DFT results

* GeSi2N4 [Fd-3m], at 5 GPa: HSE06 calculated lowest direct bandgap 4.907 eV
* Al2Ga2As3Sb [No. 5], biaxially strained by -2% in the (001) plane: HISS calculated lowest direct bandgap 1.810 eV, strain energy 8.888 meV/atom, mean in-plane normal stress in the tension-positive convention -3.028 GPa
* VCsN2 [No. 227]: r²SCAN+D3(BJ)-ATM+SOC calculated lowest direct bandgap 0.795 eV
* pyrochlore Ti2Lu2O7, pressure: 3 GPa: HSE06 calculated lowest direct bandgap 4.368 eV
* ordered Sr0.5Ca0.5Se2 [No. 13]: HSE06 calculated lowest direct bandgap 2.242 eV
* tungstenite (WS2) [No. 194], under +1.12% shear between [11-20] and [0001]: HSE06+D3 calculated lowest direct bandgap 2.325 eV, strain energy 0.078 meV/atom, shearing stress 0.131 GPa; vs expt.: WS2 (P63/mmc): smallest direct gap = 1.97 eV (roughly, as the A exciton's energy, at an unstated temperature, by spectroscopic ellipsometry, on exfoliated multilayer flakes)
* ZnSr2O2Br2 [No. 12], biaxially strained by -0.5% in the (100) plane: r²SCAN+D3(BJ)-ATM calculated lowest direct bandgap 4.442 eV
* PtCa2Se [No. 123]: GLLB-SC calculated lowest direct bandgap 2.819 eV
* Al2Te5 [No. 87]: vdW-DF3-opt1 calculated lowest direct bandgap 1.499 eV
* InZn2PN4 [No. 82]: HSE06 calculated lowest direct bandgap 3.292 eV
* ZnGa2GeO6 [No. 146]: r²SCAN+D3(BJ)-ATM calculated lowest direct bandgap 3.294 eV
* AlTe [R-3m], started as C2/m: HSE06+D3(BJ) calculated lowest direct bandgap 2.254 eV
* InAlTe3 [P21/m], +1.2% shear strain between [010] and [001]: mBEEF calculated lowest direct bandgap 0.985 eV
* InZn3AgSe5 [No. 1]: r²SCAN0 calculated lowest direct bandgap 2.696 eV
* PtZr3S4Se2Te2 [No. 1]: B3PW91 calculated lowest direct bandgap 1.475 eV
* SnZrBa2O6 [No. 225], pressure: 1.5 GPa: HSE06 calculated lowest direct bandgap 6.035 eV; vs expt.: BaZr0.5Sn0.5O3 (alloy, Pm-3m) at ambient pressure: band gap = 4.2 eV (UV-vis diffuse reflectance at room temperature)
* YAcNa2S4 [No. 10]: r²SCAN calculated lowest direct bandgap 2.914 eV
* Ga2Al3P2Bi3 [No. 160], keeping the Ga2Al3P2Sb3 lattice: HSE06 calculated lowest direct bandgap 0.272 eV
* LuCsSeTe [No. 160]: HSE06 calculated lowest direct bandgap 2.608 eV
* BaMn2Bi2 [I4/mmm], at 0.5 GPa: r²SCAN+rVV10 calculated lowest direct bandgap 0.579 eV
* RhVGe [No. 216]: HSE06 calculated lowest direct bandgap 1.849 eV, hole eff. mass (directional harmonic avg.) 0.950 m0, Voigt–Reuss–Hill shear modulus 69.93 GPa, E_Hill 187.3 GPa, C11 262.8 GPa, C12 160.3 GPa
* CsNaSeO4 [No. 82]: DSH calculated lowest direct bandgap 9.273 eV
* Ga5In3N8 [P3m1]: HSE06 calculated lowest direct bandgap 1.440 eV
* Al2GaAs3 [No. 119]: DD-PBE0 calculated lowest direct bandgap 1.782 eV